Simulation summary

- lithium bismuth oxide (LiBiO₃) [R-3c], -3% biaxial strain in (0001), no Poisson relaxation: GGA-PBEsol mean distance to the nearest neighbour 1.879 Å, shortest distance from Li to its first shell of neighbours 1.829 Å, longest distance from Li to its first shell of neighbours 1.829 Å
- HfWTi2Si4 [Pm]: PET-OMat-S (machine-learned potential) volume 15.2 Å³/atom
- V₂CO [R-3m], under 3 GPa pressure: GGA-PBE density of states at the Fermi level 0.505 states/eV per atom, mean Fermi velocity 4.292 10⁵ m/s
- Ni2GeSi [Pmn21], +2% biaxial strain in the (010) plane: GGA-PBE density of states within about 0.2 eV of the Fermi level 0.334 states/eV per atom, energy relative to the unstrained cell 7.068 meV/atom, mean in-plane stress, positive in tension 4.169 GPa
- Cu3Au-type TiPt₃: r²SCAN mean Fermi velocity 3.066 10⁵ m/s
- ordered Mg₀.₅Zn₀.₅O [P-4m2]: PET-OMAD-S (machine-learned potential) elastic constant C44 65.12 GPa, Poisson's ratio (Hill average) 0.353, longitudinal speed of sound in a polycrystal 6.588 km/s, transverse speed of sound in a polycrystal 3.138 km/s, elastic Debye temperature 460.7 K
- cubic SrF2 [Fm-3m]: PBE+D3(BJ) volume 16.2 Å³/atom [measured: volume = 15.54 Å³/atom (diffraction)]
- scandium indium aluminum nitride (ScInAlN₃) [P3m1]: GGA-PBEsol lattice constant a 3.122 Å, lattice constant c 7.612 Å, density 5.913 g/cm³, mean distance to the nearest neighbour 2.171 Å
- molybdenum gallium arsenide (Mo₆GaAs) [Pm-3], (001) in-plane biaxial strain of -2%: PET-MAD-S 1.6 (machine-learned potential) volume 14.7 Å³/atom
- GeSe₂, nanosheet, fixed TiSe₂ cell: GGA-PBEsol mean distance to the nearest neighbour 2.523 Å, height between the outermost atoms 3.081 Å, mean distance from the Ge site to its 6 nearest neighbours 2.523 Å
- ordered Sn₀.₂Si₀.₈C [R3m], (0001) in-plane biaxial strain of +3%: WC electron effective mass 0.36 m_e
- Ge₂N₂O [Cmc2₁]: GGA-PBE hole mass (harmonic mean over directions) 1.538 m_e